DFT-r2SCAN predicts that Ba2GaSbO6 (P4/mmm) has a cell volume per atom of 13.3 Å³/atom. DFT-r2SCAN gives TaVO5 (P2_1/m) (under an applied pressure of 4.5 GPa) a cell volume per atom of 12.6 Å³/atom. In experiments on TaVO5 (Pnma) at ambient pressure, the volume is 16.19 Å³/atom (diffraction).